Calculated properties

| crystal | symmetry | functional | volume [Å³/atom] | experiment |
|---|---|---|---|---|
| InSc₂N₃ | P3̄m1, no. 164 | MACE-MPA-0 (machine-learned potential) | 12.0 | - |
| Mg2Sn2SiO8 | C2/m | rigid-ion Morse (force field) | 11.6 | - |
| SiSn | Cm, no. 8 | DFT-r2SCAN | 26.8 | - |
| MoTiNb₂Ta₂N₆ | P6̄, no. 174 | DFT-PBE | 11.3 | - |
| beta-Y₂Si₂O₇ | - | DFT-PBE | 13.3 | volume = 12.92 Å³/atom (280 K, diffraction) |
| Ca₃PF₃ | Pm3̄m, no. 221 | DFT-PBE | 21.3 | - |
| SnC₇ | P4̄3m, no. 215 | GFN1-xTB (tight binding) | 7.5 | - |
| wurtzite GaSb | P6₃mc, no. 186 | DFT-PBEsol | 28.5 | - |